Computed values

crystal & space group & case & theory & remark & result & experimental value \\
\hline
potassium tetrasilicate & P6$_{3}$/m & - & DFT (r2SCAN) & - & formation energy -2.89 eV per atom & K2Si4O9 (phase not stated): formation enthalpy = -4315.8 kJ/mol, or -2.982 eV/atom (298 K) \\
EuPd2Si2 & I4/mmm & - & BLYP & - & volume 19.1 Å³ per atom & - \\
Hg$_{3}$AsS$_{4}$Cl & P6$_{3}$mc & structure from r2SCAN relaxation & r2SCAN0 & - & calculated band gap 3.18 eV & band gap = 2.41 eV (optical absorption) \\
Cr2(SO4)3 & R-3 & - & r2SCAN+D4 & - & volume 12.2 Å³ per atom & volume = 12.30 Å³/atom (diffraction) \\
nickel(II) tungstate & P2/c & - & r2SCAN+D4 & - & calculated least direct gap 2.29 eV & NiWO4 (P2/c): smallest direct gap = 3.0 eV (nanostructure, UV-Vis-NIR absorbance) \\
BiTaO4 & Pnna & - & revPBE+D3 & - & volume 13.9 Å³ per atom & volume = 13.72 Å³/atom (diffraction) \\
defect stannite In$_{2}$HgTe$_{4}$ & - & - & DFT (r2SCAN) & - & isotropic shear modulus 14.1 GPa; isotropic Young's modulus 35.9 GPa; isotropic Poisson's ratio 0.276; elastic constant C11 39.4 GPa; elastic constant C12 25.3 GPa; elastic constant C13 18.9 GPa & C11 = 43.1 GPa (defect stannite, single crystal, ultrasonic pulse superposition), C12 = 25.4 GPa (defect stannite, single crystal, 77 K, ultrasonic), C13 = 21.8 GPa (defect stannite, single crystal, ultrasonic pulse superposition) \\
orthorhombic Ag$_{8}$GeS$_{6}$ & - & - & HSEsol & - & formation energy -0.23 eV per atom & formation enthalpy = -288 kJ/mol (at 298 K, by electromotive force measurements) \\
Cs2CdGe3S8 & P212121 & - & RPBE & it relaxed far from the starting structure & volume 35.9 Å³ per atom & volume = 28.32 Å³/atom (293 K, diffraction) \\
zircon lutetium orthovanadate & - & - & DFT (PBE) & - & calculated least direct gap 2.89 eV & band gap = 3.8 eV (single crystal) \\
Cr2N & P-31m & - & vdW-DF-cx & - & spin moment of Cr 0.00 μB & - \\
monoclinic thallium gallium diselenide & - & - & HSEsol & - & calculated least direct gap 1.87 eV & - \\